Computed values

S3Sb2, 2D form; GGA-PBE; conduction band minimum below the vacuum level: 5.2 eV
AgAl3 [I4/mmm]; PBE+SOC; calculated band-gap energy: 0.0 eV
CuF4P [Cmmm], under an applied pressure of 12 GPa; SevenNet-0 (machine-learned potential) (remark: doubtful: it relaxed to a cell whose proportions differ from the given one's by over 8%); cell volume per atom: 11 Å³/atom
Ge2InSbTe5 [P3m1], biaxial ε_∥ = +2.4%, (0001) plane; r2SCAN meta-GGA; average DOS within approximately ±0.4 eV of the Fermi level: 0.222 states/eV per atom
RbAgF3 [Pm-3m], started as Pm-3m; PBE+D3(BJ); average DOS within approximately ±0.4 eV of the Fermi level: 0.259 states/eV per atom
Ni9SbSn2 [I4/mmm], +1.5% axial strain in the [100] direction; GGA-PBE; unit cell dimension c: 21.45 Å; density: 9.396 g cm⁻³; mean nearest-neighbour distance: 2.600 Å; minimum first-shell distance around Sn: 2.613 Å; longest Sn bond length in the first coordination shell: 2.704 Å; ⟨ε_⊥⟩: -0.548 %
GeMg2O6Si [R3], biaxial ε_∥ = +1%, (0001) plane; DFT-LDA; calculated band-gap energy: 4.7 eV
fcc Fe; r2SCAN meta-GGA (remark: not the ground state); magnetic moment per atom: 2.8 μB per atom [lab value: Fe (fcc, Fm-3m): saturation moment per atom = 2.5 μB (film, metastable fcc, epitaxial, high-spin, lattice constant 3.65 A)]
tetragonal Si2W, biaxial ε_∥ = -1%, (001) plane; PET-OMat-S (machine-learned potential); lowest ω_opt(Γ) (< 0 if imaginary): 266.1 cm^-1
CoCu4NiSn2 [Amm2], -2.4% axial strain in the [001] direction; GGA-PBE; average DOS within approximately ±0.2 eV of the Fermi level: 0.573 states/eV per atom; energy difference ΔE with respect to the unstrained lattice: 3.687 meV per atom; uniaxial normal stress (compression negative): -3.303 GPa
InN4ScY2 [I4/mmm], (110)-plane biaxial strain: +2%, cell clamped out of plane; PET-OMAD-S+D3(BJ) (machine-learned potential) (remark: without LO-TO splitting); ω_max(Γ): 494 cm^-1
BiBrO [Pnma]; r2SCAN+D4; hole conductivity effective mass (directional harmonic mean): 1.119 mₑ
HfN4Si2 [I-42d]; PET-OMat-S (machine-learned potential); cell volume per atom: 11 Å³/atom
Mg14MoGa [Amm2]; PW91; average DOS within approximately ±0.4 eV of the Fermi level: 0.552 states/eV per atom
defect stannite In2Se4Zn; GLLB-SC; calculated minimum direct band gap: 1.744 eV [lab value: In2Se4Zn (I-42m): band gap = 1.82 eV (film, 293 K, optical absorption)]
WHfTe4, sheet, +1.5% biaxial strain in its plane; SCAN; work function φ: 5.3 eV
MoO12W3 [P4/mmm]; GGA-PBE; cell volume per atom: 14 Å³/atom
AlAsBiP [P3m1]; PET-OMAD-S (machine-learned potential); lowest ω_opt(Γ) (< 0 if imaginary): 36.70 cm^-1
Y2AlN3 [R3]; GGA-PBEsol; average electron effective mass: 0.31 mₑ
HfO9Pb3Ti2 [Cmmm]; r2SCAN meta-GGA; lattice parameter a: 5.657 Å; lattice parameter b: 16.96 Å; unit cell dimension c: 4.020 Å; density: 8.955 g cm⁻³; mean nearest-neighbour distance: 2.099 Å; minimum first-shell distance around O: 1.914 Å
Pd4Cu5Sn3 [P3m1]; GGA-PBE; heat of formation: -0.2 eV per atom
OSn [Pmn2_1], shear strain of +5.4% between the [001] and [100] directions; PBE+D3(BJ); total (electronic + ionic) dielectric constant: 15 [lab value: unstrained OSn (tP4, P4/nmm): static permittivity = 9.72]
CdMgSSe [P3m1], biaxial ε_∥ = -1.2%, (10-10) plane; GGA-PBE (remark: without LO-TO splitting); ω_max(Γ): 299 cm^-1
Al2AsP [P-4m2], -1% uniaxial strain along [110]; GGA-PBE (remark: without LO-TO splitting); ω_max(Γ): 405 cm^-1